Calculated properties

Calculations on FeB [P-6m2] with PET-OMat-S (machine-learned potential) yield an atomic volume of 8.1 Å³/atom. As measured, FeB (Pnma) has a volume of 8.23 Å³/atom (300 K, diffraction).
Calculations on AlCo2Mo2 [Immm] with PBEsol yield an enthalpy of formation of 0.00 eV per atom.
With CHGNet 0.3.0 (machine-learned potential), we obtain for CrGd2O6 [I-42m] an atomic volume of 14.4 Å³/atom.
Calculations on AuHg2InS4 [Cm] with PET-MAD-S 1.6 (machine-learned potential) yield an enthalpy of formation of -0.32 eV per atom.